TaSiAs (P4/nmm): theory against experiment

Lattice constant c. Calculations give 7.93 Å with PBE, 7.876 Å with r²SCAN and 7.853 Å with PBEsol. Experiment gives 7.857 Å (tetragonal).

Volume. Calculations give 16.13 Å³/atom with optB86b-vdW, 16.2 Å³/atom with MACE-MPA-0 (machine-learned potential), 16.17 Å³/atom with rev-vdW-DF2, 16.56 Å³/atom with optB88-vdW, 15.95 Å³/atom with vdW-DF-cx, 15.54 Å³/atom with LDA, 16.08 Å³/atom with r2SCAN+SOC, 15.84 Å³/atom with PET-OMAD-S (machine-learned potential), 16.08 Å³/atom with r²SCAN, 15.85 Å³/atom with PBEsol, 15.97 Å³/atom with r2SCAN+rVV10, 16.33 Å³/atom with PET-OMat-S (machine-learned potential), 16.33 Å³/atom with PBE and 17.26 Å³/atom with BLYP. In the lab it is 16.03 Å³/atom (diffraction).

Lattice constant a. Calculations give 3.48 Å with PBEsol, 3.515 Å with PBE and 3.501 Å with r²SCAN. In the lab it is 3.499 Å (tetragonal).